Q: What does MACE-MPA-0 (machine-learned potential) give for CdB2ZrO6 (R-3, no. 148)?
A: The mean atomic volume is 11 Å^3/atom.

Task: estimate the DFT-PBEsol result for HfZr (P-6m2, no. 187) (biaxial ε_∥ = -3%, (0001) plane).
Answer: out-of-plane strain normal to (0001) 2.448 %

Measurements on Ni (Fm-3m) find an ordered moment of 0.6 μB (fcc, for Ni, 0 K, neutron diffraction).
Q: What does revPBE give for Ni (Fm-3m)?
A: The DOS within ~0.2 eV of E_F is 1.586 states/eV per atom, the avg. Fermi velocity v_F is 2.949 10⁵ m/s, the degree of spin polarisation around E_F is -78.73 % and the max. atomic spin moment m_s is 0.668 μ_B.

Q: What does PBE+D3(BJ) give for SnGe (Pmma) (+1.5% shear strain between [100] and [010]) (remark: doubtful)?
A: The DOS within ~0.2 eV of E_F is 0.099 states/eV per atom.

Q: What does PET-MAD-S 1.6 (machine-learned potential) give for Ga3Al3Sb3Bi2As (Cm) (at 4.5 GPa)?
A: The mean atomic volume is 27 Å^3/atom.

Experimentally, Pt (Fm-3m) has a volume of 15.09 Å³/atom (diffraction).
Q: What does EAM (force field) give for Pt (Fm-3m, no. 225)?
A: The mean atomic volume is 15 Å^3/atom.

Q: What does PET-OMAD-S (machine-learned potential) give for ZrSi2Nb2N5 (R3m, no. 160) (remark: without LO-TO splitting)?
A: The highest phonon wavenumber at q = 0 (without LO–TO splitting) is 672 cm⁻¹.

Q: What does DFT (LDA) give for a freestanding sheet of HfSSe (-0.5% in-plane biaxial strain)?
A: The valence band maximum below the vacuum level is 5.7 eV.

Q: What does PBE0 give for TlAlTi2S6 (Pmm2, no. 25)?
A: The computed smallest valence-to-conduction band gap at the same k-point is 2.696 eV.

Experimentally, ZrTiO4 (alloy, Pbcn) at ambient pressure has a band gap of 3.65 eV (diffuse reflectance at room temperature).
Task: estimate the DFT-r2SCAN result for ZrTiO4 (P2_1/m, no. 11) (under an applied pressure of 6 GPa).
Answer: computed band gap 3.4 eV

Q: What does PBE+U give for CrNbF6 (I4/mmm) (+1.5% biaxial strain in the (001) plane)?
A: The magnetic moment per atom is 0.4 μB per atom.

Q: What does PBE+D3(BJ) give for InAl3O6 (R3, no. 146) ((11-20) in-plane biaxial strain of +3%, no out-of-plane cell relaxation)?
A: The computed smallest valence-to-conduction band gap at the same k-point is 3.334 eV.

Task: estimate the MACE-MPA-0 (machine-learned potential) result for NdRuO3 (Pm-3m, no. 221).
Answer: mean atomic volume 12 Å^3/atom

Task: estimate the DFT-PBEsol result for PdNiAgIn2 (P3m1, no. 156) (biaxial ε_∥ = +1.5%, (0001) plane).
Answer: length of lattice vector a 4.418 angstrom, c-axis lattice parameter 5.346 angstrom, density 9.235 g cm⁻³, avg. NN distance r_NN 2.625 angstrom, minimum first-shell distance around Pd 2.657 angstrom and distance from Pd to its farthest first-shell neighbor 2.919 angstrom

Task: estimate the PET-OMat-S (machine-learned potential) result for Hf3VCN3 (I4mm, no. 107) (biaxial ε_∥ = -0.5%, (001) plane).
Answer: E_strained − E_unstrained 1.012 meV per atom and average in-plane stress (tensile positive) -2.875 GPa

Task: estimate the DFT-PBE result for Ba2PNbO6 (P4/mmm, no. 123).
Answer: heat of formation -2.4 eV atom⁻¹

Task: estimate the DFT-PBEsol result for RuIr2VO8 (Cmm2, no. 35).
Answer: density 8.911 g cm⁻³, avg. NN distance r_NN 1.928 angstrom, length of lattice vector a 6.337 angstrom, b-axis lattice constant 6.351 angstrom, c-axis lattice parameter 6.153 angstrom and mean distance d_avg of the 6 nearest atoms from the V site 1.912 angstrom

Q: What does DFT-r2SCAN give for RuCoSi4 (R-3m, no. 166)?
A: The DOS within ~0.2 eV of E_F is 0.341 states/eV per atom.

As measured, Ge3N4 (amorphous) has a static permittivity of 8 (film, vapor deposited, average over growth temperatures).
Q: What does r2SCAN+D3(BJ) give for phenacite-type Ge3N4 (biaxial ε_∥ = +3%, (0001) plane)?
A: The ε_s is 10.

Q: What does DFT-PBEsol give for C2Si3 (C2/m, no. 12)?
A: The heat of formation is 0.3 eV atom⁻¹.

Q: What does SevenNet-0 (machine-learned potential) give for Co3Pt2Cu3Al8 (Pmm2, no. 25) (biaxial ε_∥ = +2.4%, (001) plane)?
A: The E_strained − E_unstrained is 2.579 meV per atom and the average in-plane stress (tensile positive) is 1.168 GPa.

Q: What does PET-OMat-S (machine-learned potential) give for CaGe2 (Cmmm, no. 65)?
A: The energy per atom referenced to the R-3m structure is 99.56 meV per atom.

Q: What does DFT-PBE give for BaSrF4 (Imma, no. 74)?
A: The ΔE relative to the R-3m configuration is 0.051 meV per atom.

Task: estimate the DFT-PBEsol result for GeSi3 (Cm) (-3% biaxial strain in the (001) plane).
Answer: distance from Si to its farthest first-shell neighbor 2.400 angstrom and out-of-plane strain normal to (001) 1.452 %